DFT results

With LDA, we obtain for cubic CdTe (-1% biaxial strain in the (001) plane) a calculated band gap of 0.6 eV. When unstrained CdTe (F-43m) is measured, the band gap is 1.44 eV.